At the DFT (PBEsol) level, Pb4SSeTe2 (space group P4/mmm) shows a cell volume per atom of 30.4 Å³ per atom.
According to DFT (r2SCAN), Zr4RhCo (space group I422) has a cell volume per atom of 19.2 Å³ per atom.
Experiment gives unstrained ZnS (16-layer polytype, P63mc) a volume of 19.78 Å³/atom (diffraction). At the Stillinger-Weber (force field) level, 6H-ZnS (+1.5% uniaxial deformation along [11-20]) shows a cell volume per atom of 19.8 Å³ per atom.
According to MACE-MPA-0 (machine-learned potential), trigonal NiHf (space group #157) has a cell volume per atom of 16.2 Å³ per atom.
At the DFT (PBEsol) level, Ca2AgCuS2F2 (space group P-4m2) shows a cell volume per atom of 15.7 Å³ per atom.
At the DFT (PBEsol) level, tetragonal FeIr2Zn (space group #123) ((001)-plane biaxial strain: +3%) shows a cell volume per atom of 13.3 Å³ per atom.
According to DFT (PBEsol), trigonal Pd2AuCuSn4 (space group #164) has a cell volume per atom of 19.9 Å³ per atom.
At the MS-B86bl level, tetragonal Y3RhZn2 (space group #123) shows a cell volume per atom of 21.9 Å³ per atom.
According to DFT (LDA), RhPtAgAl (space group F-43m) (at 10 GPa) has a cell volume per atom of 13.9 Å³ per atom.
At the DFT (PBEsol) level, monoclinic V2MnSn5Si (space group #5) ((001)-plane biaxial strain: +3.6%) (remark: doubtful) shows a cell volume per atom of 18.9 Å³ per atom.
According to rev-vdW-DF2, hexagonal TeS2 (space group #194) has a cell volume per atom of 24.6 Å³ per atom.
At the MACE-MPA-0 (machine-learned potential) level, monoclinic Pb3SnTeSSe2 (space group #12) shows a cell volume per atom of 30.2 Å³ per atom.